1. Ga₂Al₃P₂Sb₃ (R3m): LDA (remark: doubtful: it includes the strain energy of another functional's geometry) formation energy per atom -0.22 eV atom⁻¹
2. ordered CdS₀.₂Te₀.₈ (R3m): HSE06 (remark: doubtful: it includes the strain energy of another functional's geometry) formation energy per atom -0.61 eV atom⁻¹
3. K₂Te (P4/nmm): HSE06 formation energy per atom -1.08 eV atom⁻¹
4. LiAgZnBr₄ (I4̄): HSE06 formation energy per atom -1.13 eV atom⁻¹
5. NbRuCu (I4mm): r2SCAN-L formation energy per atom -0.11 eV atom⁻¹
6. YRuGe3 (I4mm): PET-MAD-S 1.6 (machine-learned potential) formation energy per atom -0.53 eV atom⁻¹
7. Cs₂AgCl (R3m): r²SCAN formation energy per atom -1.01 eV atom⁻¹
8. RbMgSbCl6 (P312): PET-OMAD-S (machine-learned potential) formation energy per atom -1.50 eV atom⁻¹
9. ordered Cs₀.₅Li₂.₅Bi (P3m1): r²SCAN formation energy per atom -0.58 eV atom⁻¹
10. ZrMo₃CN (Imm2): SCAN (remark: doubtful: it includes the strain energy of another functional's geometry) formation energy per atom -0.42 eV atom⁻¹
11. In₂Si₂O₇ (Fd3̄m): WC (remark: doubtful: it includes the strain energy of another functional's geometry) formation energy per atom -2.23 eV atom⁻¹
12. Sc₃RuAg₂ (P4/mmm): HSE06 formation energy per atom -0.50 eV atom⁻¹
13. ordered Sr₀.₅Ca₀.₅Te (R3̄m): r²SCAN formation energy per atom -1.98 eV atom⁻¹
14. Nb3Al3Si2C4 (P-3m1): GGA-PBEsol formation energy per atom -0.18 eV atom⁻¹
15. BaGeAs₂O₈ (C2/m): r²SCAN formation energy per atom -1.89 eV atom⁻¹
16. Zr₂TiC (P6̄m2): LDA (remark: doubtful: it includes the strain energy of another functional's geometry) formation energy per atom -0.43 eV atom⁻¹
17. Cs₂FeGeTe₄ (I4̄2m): HSE06 formation energy per atom -0.65 eV atom⁻¹
18. ordered Zn₀.₇₅Cd₀.₂₅O (Pmmm): WC (remark: doubtful: it includes the strain energy of another functional's geometry) formation energy per atom -1.21 eV atom⁻¹
19. TiNi₂Sn (Fm3̄m): LDA formation energy per atom -0.43 eV atom⁻¹ [expt.: formation enthalpy = -187 kJ/mol (298 K, direct reaction calorimetry)]
20. ordered Ga₀.₈Al₀.₂P (I4̄m2): r2SCAN+rVV10 (remark: doubtful: it includes the strain energy of another functional's geometry) formation energy per atom -0.55 eV atom⁻¹
21. AlRh (I41/amd): HSE06 (remark: doubtful: it includes the strain energy of another functional's geometry) formation energy per atom -0.91 eV atom⁻¹ [expt.: AlRh (Pm-3m): formation enthalpy = -212.7 kJ/mol (powder, direct synthesis calorimetry)]
22. Sc₆IrRuPt₄ (C2/m): PET-OMAD-S (machine-learned potential) formation energy per atom -1.07 eV atom⁻¹
23. CaMg₃H₄N₄ (P2): r²SCAN formation energy per atom -0.74 eV atom⁻¹
24. SrRhSi (P4/nmm): SevenNet-0 (machine-learned potential) (remark: doubtful: it relaxed to a cell whose proportions differ from the given one's by over 8%) formation energy per atom -0.81 eV atom⁻¹